{"compound": "MgZn3O4", "space_group": "P-4m2", "system": "indium-on-zinc substitution (site 2 of 2), 1 out of 12", "method": "PBEsol", "calculated widest gap near the Fermi level [eV]": 0.859, "calculated gap between filled and empty levels [eV]": 0.000, "experiment": "MgZn3O4 (alloy, P63mc): band gap 3.83 eV (film, optical absorption)"}
{"compound": "MgSn3O4", "space_group": "P21/m", "system": "neutral vacant oxygen site (site 1 of 4), calculated in a cell of 32 atoms", "method": "HSE06@PBE", "calculated widest gap near the Fermi level [eV]": 0.727, "calculated gap between filled and empty levels [eV]": 0.727}
{"compound": "GeSi3O8", "space_group": "Cmmm", "system": "antimony-on-silicon substitution (site 1 of 2), 1 out of 6", "method": "revTPSS", "calculated widest gap near the Fermi level [eV]": 1.878, "calculated gap between filled and empty levels [eV]": 0.000}
{"compound": "InGaN2", "space_group": "R3m", "method": "HSEsol", "calculated widest gap near the Fermi level [eV]": 1.055, "calculated gap between filled and empty levels [eV]": 1.055, "experiment": "In0.5Ga0.5N (alloy, wurtzite, P63mc): band gap 1.75 eV (film, 295 K, optical absorption)"}
{"compound": "alpha-Al2O3", "space_group": "R-3c", "method": "LDA", "calculated widest gap near the Fermi level [eV]": 5.792, "calculated gap between filled and empty levels [eV]": 5.792, "experiment": "band gap 8.8 eV"}
{"compound": "NaBiSe2", "space_group": "R3m", "system": "neutral selenium self-interstitial, calculated in a cell of 32 atoms", "method": "PBE+D4", "calculated widest gap near the Fermi level [eV]": 0.293, "calculated gap between filled and empty levels [eV]": 0.293}
{"compound": "tetragonal ZrO2", "system": "neutral vacant zirconium site, calculated in a cell of 24 atoms", "method": "HSE06@PBE", "calculated widest gap near the Fermi level [eV]": 3.424, "calculated gap between filled and empty levels [eV]": 1.607, "net spin moment of the cell [μB]": 4, "largest spin moment on one atom [μB]": 0.411, "experiment": "undoped ZrO2 (tetragonal, P42/nmc): band gap 5.8 eV"}
{"compound": "Si", "space_group": "I-43m", "system": "neutral lattice vacancy (site 4 of 4), calculated in a cell of 46 atoms", "method": "PBE", "calculated widest gap near the Fermi level [eV]": 0.384, "calculated gap between filled and empty levels [eV]": 0.384, "experiment": "undoped Si (adamantine, Fd-3m): band gap 1.12 eV (300 K)"}
{"compound": "ZrTi3O8", "space_group": "C222", "system": "Nb substituting for Ti (site 1 of 2), 1 in 9", "method": "PBE", "calculated widest gap near the Fermi level [eV]": 2.398, "calculated gap between filled and empty levels [eV]": 0.000}
{"compound": "GeSi2N4", "space_group": "P21/m", "system": "neutral vacant nitrogen site (site 2 of 4), calculated in a cell of 28 atoms", "method": "HSE06", "remark": "doubtful: the k-mesh, or the interpolation on it, may be too coarse", "calculated widest gap near the Fermi level [eV]": 2.051, "calculated gap between filled and empty levels [eV]": 0.000, "net spin moment of the cell [μB]": 0.000, "largest spin moment on one atom [μB]": 0.000}
{"compound": "In6AlP2As5", "space_group": "P1", "system": "neutral vacant indium site (site 6 of 6), calculated in a cell of 28 atoms", "method": "PBE", "calculated widest gap near the Fermi level [eV]": 0.245, "calculated gap between filled and empty levels [eV]": 0.000}
{"compound": "LiOH", "system": "neutral vacant oxygen site in a sheet, calculated in a cell of 24 atoms", "method": "PBE", "calculated widest gap near the Fermi level [eV]": 3.337, "calculated gap between filled and empty levels [eV]": 3.337}
{"compound": "HfZr2TiO8", "space_group": "I-42m", "method": "GLLB-SC", "calculated widest gap near the Fermi level [eV]": 5.735, "calculated gap between filled and empty levels [eV]": 5.735}
{"compound": "Cs2AgYBr6", "space_group": "Fm-3m", "system": "neutral cesium self-interstitial, calculated in a cell of 30 atoms", "method": "PBEsol", "calculated widest gap near the Fermi level [eV]": 2.847, "calculated gap between filled and empty levels [eV]": 0.000}
{"compound": "Sn4Ge2SeTe5", "space_group": "P3m1", "system": "neutral antisite germanium on the tellurium sublattice (site 1 of 5), calculated in a cell of 36 atoms", "method": "PBE", "calculated widest gap near the Fermi level [eV]": 0.210, "calculated gap between filled and empty levels [eV]": 0.000}
{"compound": "InGa3N4", "space_group": "P3m1", "system": "Mn substituting for Ga (site 2 of 3), 8.33% Mn", "method": "PBE0", "calculated widest gap near the Fermi level [eV]": 0.924, "calculated gap between filled and empty levels [eV]": 0.000, "net spin moment of the cell [μB]": 4, "largest spin moment on one atom [μB]": 3.902, "experiment": "In0.25Ga0.75N (alloy, wurtzite, P63mc): band gap 2.71 eV (film, spectroscopic ellipsometry)"}
{"compound": "ScGaAl2Se6", "space_group": "R3", "system": "neutral interstitial xenon atom, calculated in a cell of 40 atoms", "method": "HSE06", "calculated widest gap near the Fermi level [eV]": 1.136, "calculated gap between filled and empty levels [eV]": 1.136}
{"compound": "Mg2SiO4", "space_group": "P-3m1", "system": "nitrogen-on-oxygen substitution (site 2 of 2), x_N = 12.5%", "method": "PBEsol+D3(BJ)", "calculated widest gap near the Fermi level [eV]": 3.075, "calculated gap between filled and empty levels [eV]": 0.369, "experiment": "undoped Mg2SiO4 (forsterite, Pnma): band gap 8.8 eV (298 K, approximate value)"}
{"compound": "AlN", "method": "PW91", "calculated widest gap near the Fermi level [eV]": 4.362, "calculated gap between filled and empty levels [eV]": 4.362, "experiment": "band gap 6.3 eV (hexagonal)"}
{"compound": "rock-salt CaSe", "method": "WC", "calculated widest gap near the Fermi level [eV]": 1.997, "calculated gap between filled and empty levels [eV]": 1.997, "experiment": "band gap 3.85 eV (NaCl structure, 2 K, indirect, X-Gamma)"}
{"compound": "rutile GeO2", "method": "rev-vdW-DF2", "calculated widest gap near the Fermi level [eV]": 1.041, "calculated gap between filled and empty levels [eV]": 1.041, "experiment": "band gap 4.6 eV (rutile)"}
{"compound": "Cd2Zn3S5", "space_group": "Cm", "method": "HSE06", "calculated widest gap near the Fermi level [eV]": 2.640, "calculated gap between filled and empty levels [eV]": 2.640}
{"compound": "Li2ZrMoO6", "space_group": "R3", "method": "PBE0@PBE", "calculated widest gap near the Fermi level [eV]": 5.740, "calculated gap between filled and empty levels [eV]": 5.740}
{"compound": "orthorhombic Li2NiO2", "method": "PBEsol+U", "calculated widest gap near the Fermi level [eV]": 2.115, "calculated gap between filled and empty levels [eV]": 2.115}